Simulation summary

We ran r2SCAN meta-GGA on Pd4Ge [P-421c] and found that its formation energy per atom is -0.30 eV atom⁻¹.
When MgZn3S4 [P3m1] is calculated with HSE06 hybrid DFT, the κ<sub>ph</sub>(300 K) along a from HSE06 Boltzmann transport calculations is 20.82 W m⁻¹ K⁻¹, the lattice thermal conductivity κ<sub>b</sub> at 300 K from HSE06 BTE calculations is 20.82 W m⁻¹ K⁻¹, the lattice thermal cond. κ<sub>latt</sub> ∥ c (T = 300 K, HSE06, Boltzmann eq.) is 14.27 W m⁻¹ K⁻¹, the phonon mean free path at 50% cumulative lattice thermal conductivity at 300 K (BTE, HSE06) is 214.9 nm, the average lattice thermal conductivity without isotope scattering at 300 K from the Boltzmann transport equation using HSE06 is 19.44 W m⁻¹ K⁻¹ and the four-phonon scattering rate normalized to the total rate for heat-carrying phonons at 300 K (BTE at the HSE06 level) is 11.1 %.
We ran r²SCAN with the gap of HSE06, with independent particles on Nb1 O6 Sr2 Y1 [#14] and found that its largest principal static electronic refractive index n(0) is 2.01 and its WDD single-effective-oscillator energy E<sub>o</sub> is 9.0 eV.
We ran r2SCAN meta-GGA on the (112) Ge2 Ir2 La1 surface [#129] and found that its surface energy σ is 1.33 J/m^2.
When Sb1 Tm3 [#86] is calculated with r2SCAN meta-GGA, the bulk modulus B is 64 GPa.
When Ge1 La1 Mg1 Si1 [#141] is calculated with r2SCAN meta-GGA, the width of the energy window where the principal components of Re ε differ in sign is 0.00 eV, the chroma C* is 1, the L* value is 76, the a* (+ red, − green) is 1, the b* component in CIE L*a*b* color space is 0.0 and the minimum plasma frequency over polarization directions is 2.18 eV.
When Cu5O2(PO4)2 [P-1] (temperature: 300) is calculated with r²SCAN+U, the Γ<sub>4ph</sub>/Γ<sub>total</sub> of heat-carrying phonons at 300 K (r2SCAN+U, BTE) is 27.5 % and the thermal-conductivity-weighted median phonon mean free path Λ<sub>50</sub> at 300 K (Boltzmann transport, r2SCAN with Hubbard U) is 2.5 nm.
When C1 Ga3 N3 Si1 [#6] is calculated with r²SCAN with the gap of HSE06, with independent particles, the highest principal refractive index n<sub>max</sub> (1550 nm) is 2.31.
We ran r2SCAN meta-GGA on C1 Ga6 V10 [#162] and found that its modulus of elasticity in shear is 104 GPa and its E-modulus is 257 GPa.
When ordered Ga<sub>0.5</sub>Al<sub>0.5</sub>Sb [#160] is calculated with AMSET without the carriers' screening of phonons (r²SCAN's bands fitted to HSE06's, with spin-orbit coupling), the fraction of hole scattering due to polar phonons in the pure crystal at 600 K is 78 %, the thermoelectric power factor (PF) anisotropy ratio, best/worst axis, with hole doping optimized for the best axis (AMSET, T = 600 K) is 1.0, the peak thermoelectric power factor (PF) for holes along the most favorable axis calculated with AMSET at 600 K is 43.3 μW/(cm K²), the AMSET electrical conductivity at 600 K for a hole concentration of 10¹⁹ cm⁻³ is 254 S/cm and the hole mobility at p = 10¹⁹ cm⁻³ and 600 K (AMSET) is 158 cm² V⁻¹ s⁻¹.
When Li11 Sb5 Zr1 [#8] is calculated with r2SCAN meta-GGA, the maximum thickness-mode coupling k_t² for longitudinal bulk acoustic waves is 0.7 %, the maximum longitudinal piezoelectric coefficient d<sub>33</sub> is 5.9 pC/N, the maximum longitudinal piezoelectric constant e<sub>33</sub> is 0.24 C/m², the largest thin-film transverse piezoelectric coefficient e31,f is 0.23 C/m², the g<sub>33</sub>,max is 38.5 mV m/N and the maximum piezoelectric energy-harvesting FOM (e<sub>31</sub>,f)²/(ε_0ε_r) is 0.3 GPa.
We ran r2SCAN meta-GGA on AgCuZnGeTe4 [I-4] and found that its mean free path above which phonons carry half of the heat at 300 K (Boltzmann transport, r²SCAN) is 87.5 nm and its four-phonon scattering fraction for heat-carrying modes at 300 K from the Boltzmann transport equation with r2SCAN is 17.3 %.
When rock salt NbC is calculated with r2SCAN meta-GGA, the lowest principal value of ρ<sub>e</sub>-ph at 300 K from the r2SCAN functional is 23.32 micro-ohm cm.
When MnFeSiO4 [Pnma] is calculated with Boltzmann equation in r²SCAN+U (remark: without scattering by spins), the r2SCAN+U Boltzmann-transport phonon thermal conductivity anisotropy factor (highest/lowest direction) at T = 300 K is 2.04, the smallest principal value of the lattice thermal conductivity tensor at 300 K from the Boltzmann transport equation with r²SCAN+U is 2.31 W m⁻¹ K⁻¹ and the κ<sub>l</sub>,avg at T = 300 K from r²SCAN+U is 3.81 W m⁻¹ K⁻¹.
When full-Heusler Co<sub>2</sub>MnAl is calculated with r2SCAN meta-GGA, the formation energy per atom is -0.36 eV atom⁻¹. Experiment gives Co2MnAl (alloy, Pm-3m) a formation enthalpy of -110.4 kJ/mol (298 K, high-temperature direct synthesis calorimetry).
We ran r²SCAN+rVV10 on Ir1 P1 Sr1 [#198] and found that its volume per atom is 21.0 Å³/atom.